We ran optB86b-vdW on a sheet of PdTa2Se5 in Cmcm (2 layers) and found that its workfunction is 5.20 eV. When a (100) slab of CaPd2As2 (film thickness ~9 Å, plane indexed on the ordered lattice) is calculated with GGA-PBEsol, the workfunction is 4.19 eV. We ran GGA-PBEsol on an isolated sheet of LaTe3 and found that its workfunction is 5.46 eV. We ran SCAN on a (100)-oriented Bi2O2S surface in I4/mmm (5.7 Å thick) and found that its workfunction is 4.51 eV. As measured, the (110) surface of Mo (Im-3m) has a work function of 4.95 eV ((110) face). We ran GGA-PBEsol on a (110)-oriented body-centered cubic Mo surface (6.6 Å thick) and found that its workfunction is 4.79 eV. When a sheet of FeI2 in P-3m1 (1 layer) is calculated with r²SCAN, the workfunction is 5.07 eV. We ran GGA-PBEsol on a (110) slab of WGeSi (film thickness ~9 Å) and found that its workfunction is 4.47 eV. Measurements on In (I4/mmm) find a work function of 4.09 eV (polycrystal, photoelectric effect). We ran revPBE+D3(BJ) on a (10-10)-oriented In surface in P63/mmc (11.6 Å thick) and found that its workfunction is 3.70 eV. When the (010) surface of RhSi in P21/c (6.9 Å film) is calculated with LDA, the workfunction is 4.87 eV. When the (11-20) surface of α-NiS in P63/mmc (6.8 Å film) is calculated with GGA-PBE, the workfunction is 4.92 eV. We ran GGA-PBE on a (100)-oriented MgW surface in Cmmm (8.4 Å thick) and found that its workfunction is 3.60 eV. We ran GGA-PBEsol on a (010)-oriented CoNiGeSi surface in Pmc21 (11.6 Å thick) and found that its workfunction is 4.37 eV. Experimentally, Fe2B (I4/mcm) has a work function of 3.3 eV. When a (101)-oriented tetragonal Fe2B surface (4.8 Å thick) is calculated with r2SCAN+rVV10, the workfunction is 4.37 eV. We ran r²SCAN on a neutral nickel monovacancy (VNi) in a sheet of NiGa2S4 (28-atom host supercell) and found that its workfunction is 5.36 eV. When a (110)-oriented NbP surface in I41md (5.9 Å thick) is calculated with r²SCAN (remark: doubtful), the workfunction is 3.83 eV. When the (10-10) surface of ZrOs2 in P63/mmc (13.4 Å film) is calculated with vdW-DF2, the workfunction is 3.70 eV. In the lab, Mn (α, I-43m) shows a work function of 3.83 eV. When a (001)-oriented Mn surface in Fm-3m (13.8 Å thick) is calculated with GGA-PBE (remark: doubtful), the workfunction is 4.80 eV. We ran PBE+D3 on a (001)-oriented Li2AgSn2 surface in I41/amd (14.9 Å thick) and found that its workfunction is 4.02 eV. When a (010)-oriented Fe3CoPdNi surface in Amm2 (5.5 Å thick) is calculated with GGA-PBEsol, the workfunction is 4.80 eV. When the (001) surface of B33 HfNi in Cmcm (10.0 Å film) is calculated with GGA-PBEsol, the workfunction is 4.12 eV. When a (001)-oriented Ta2VC3 surface in Immm (13.8 Å thick) is calculated with r²SCAN, the workfunction is 3.98 eV. We ran GGA-PBEsol on a (110)-oriented BaHg surface in Pm-3m (17.3 Å thick) and found that its workfunction is 2.56 eV. When an isolated sheet of NbO2 in P63/mmc (layer count 1) is calculated with r²SCAN, the workfunction is 7.20 eV. When a (010)-oriented Ni2GeSi surface in Pmc21 (5.7 Å thick) is calculated with GGA-PBE, the workfunction is 4.34 eV.